Computed values

## beta′-arsenic telluride
r2SCAN+rVV10 results
volume per atom: 29 Å³ per atom
measured: As2Te3 (C2/m): volume 28.25 Å³/atom (diffraction)

## MnI$_2$F (P$\bar{1}$)
r2SCAN+U+rVV10 results
volume per atom: 31 Å³ per atom

## Mn$_3$Sb$_4$(N$_2$H$_4$)$_2$(OH)$_2$S$_8$ (P$\bar{1}$)
r2SCAN+rVV10 results
volume per atom: 15 Å³ per atom

## aluminum
DFT (r2SCAN) results
volume per atom: 16 Å³ per atom
measured: volume 16.60 Å³/atom (diffraction)

## In$_3$VO$_6$ (R$\bar{3}$)
DFT (r2SCAN) results
volume per atom: 12 Å³ per atom

## Cr$_{0.25}$Zn$_{0.75}$Pt$_3$ (Pm$\bar{3}$m), disordered solid solution
DFT (r2SCAN) results
volume per atom: 15 Å³ per atom

## BN$_{0.923}$P$_{0.077}$ (F$\bar{4}$3m), disordered solid solution
DFT (r2SCAN) results
volume per atom: 6 Å³ per atom

## MgAl$_2$Se$_4$ (R$\bar{3}$m)
r2SCAN+rVV10 results
volume per atom: 24 Å³ per atom

## CaFe$_{0.25}$Mg$_{0.75}$Si$_2$O$_6$ (C2/c), disordered solid solution
r2SCAN+U results
volume per atom: 11 Å³ per atom

## AgIn0.9Al0.1Te2 (I-42d), random alloy
r2SCAN+rVV10 results
volume per atom: 33 Å³ per atom

## lead(II) oxide (P6$_3$mc)
r2SCAN+rVV10 results
volume per atom: 21 Å³ per atom
measured: PbO (P4/nmm): volume 19.64 Å³/atom (2 K, diffraction)

## Ag$_2$TcCl$_6$ (R$\bar{3}$)
r2SCAN+rVV10 results
volume per atom: 22 Å³ per atom

## RaCl$_4$ (C2/m)
r2SCAN+rVV10 results
volume per atom: 28 Å³ per atom

## Cu$_2$TcCl$_6$ (R$\bar{3}$)
r2SCAN+rVV10 results
volume per atom: 21 Å³ per atom

## Ba$_5$In$_2$Bi$_5$ (C2/m)
r2SCAN+rVV10 results
volume per atom: 39 Å³ per atom

## C$_4$H$_8$CaO$_{10}$P$_2$ (P2/c)
r2SCAN+rVV10 results
volume per atom: 10 Å³ per atom
measured: volume 10.13 Å³/atom (85 K, diffraction)

## TiSnTe$_4$ (P2/m)
r2SCAN+rVV10 results
volume per atom: 31 Å³ per atom

## SrGd$_{0.5}$Y$_{1.5}$O$_4$ (Pnma), disordered solid solution
DFT (r2SCAN) results
volume per atom: 15 Å³ per atom

## AgCd$_2$GaTe$_4$ (I$\bar{4}$2m)
r2SCAN+rVV10 results
volume per atom: 32 Å³ per atom

## AgCuSnTe3 (P21/m)
r2SCAN+rVV10 results
volume per atom: 26 Å³ per atom

## YGe$_{0.233}$Si$_{0.767}$ (Cmcm), disordered solid solution
DFT (r2SCAN) results
volume per atom: 22 Å³ per atom

## Ni$_2$Si$_{0.5}$Fe$_{0.5}$O$_4$ (Fd$\bar{3}$m), disordered solid solution
r2SCAN+U results
volume per atom: 10 Å³ per atom

## SrGaAl$_3$O$_7$ (C2/c), disordered solid solution
DFT (r2SCAN) results
volume per atom: 13 Å³ per atom

## Cd0.932Ge0.068Se (P63mc), random alloy
r2SCAN+rVV10 results
volume per atom: 28 Å³ per atom

## InTa$_{0.25}$Nb$_{0.75}$O$_4$ (P2/c), disordered solid solution
DFT (r2SCAN) results
volume per atom: 12 Å³ per atom

## Zn$_{0.622}$Pb$_{0.378}$S (F$\bar{4}$3m), disordered solid solution
DFT (r2SCAN) results
remark: The cell didn't keep the structure that is given, since its atoms moved up to 1.4 Å from their sites and it was strained by 6%, so its values are those of a distorted form
volume per atom: 23 Å³ per atom

## Cr$_{0.25}$Mn$_{0.75}$B$_4$ (Pnnm), disordered solid solution
DFT (r2SCAN) results
volume per atom: 7 Å³ per atom

## SmCuP$_2$ (I4/mmm)
DFT (r2SCAN) results
volume per atom: 18 Å³ per atom
measured: volume 17.90 Å³/atom (diffraction)

## Zr$_{2.5}$Sc$_{2.5}$Si$_3$ (P6$_3$/mcm), disordered solid solution
DFT (r2SCAN) results
volume per atom: 19 Å³ per atom

## Cu$_{0.333}$Ag$_{2.667}$AsS$_4$ (Pmn2$_1$), disordered solid solution
DFT (r2SCAN) results
volume per atom: 22 Å³ per atom

## Ba$_{1.75}$Sr$_{0.25}$SiO$_4$ (Pnma), disordered solid solution
DFT (r2SCAN) results
volume per atom: 16 Å³ per atom

## Zr3Hg (Pm-3n)
DFT (r2SCAN) results
volume per atom: 22 Å³ per atom
measured: volume 21.48 Å³/atom (diffraction)